With MACE-MPA-0 (machine-learned potential), we obtain for elemental iron (Fe) (I4/mmm) (+2.4% biaxial (001) strain at constant perpendicular cell length) (remark: doubtful) a strain energy of 2.606 meV atom⁻¹ and a mean in-plane stress (negative in compression) of 1.099 GPa.

With GW (G₀W₀@PBEsol), we obtain for AgScO2 (I41/amd) a theoretical E_gap of 1.14 eV. As measured, AgScO2 (R-3m) has an optical gap of 3.8 eV (powder, diffuse reflectance).

With GGA-PBE, we obtain for W5Mo (Cmmm) (-1% uniaxial strain along [100]) a lattice parameter a of 3.148 Å, a cell length b of 4.525 Å, a lattice constant c of 13.49 Å, a mass density of 17.54 g/cm3, a ⟨d_NN⟩ of 2.743 Å and a smallest first-neighbour distance of molybdenum of 2.738 Å.

With GGA-PBE, we obtain for Mn6IrPtN2 (P4/mmm) (remark: doubtful) an average volume per atom of 11.9 Å^3/atom.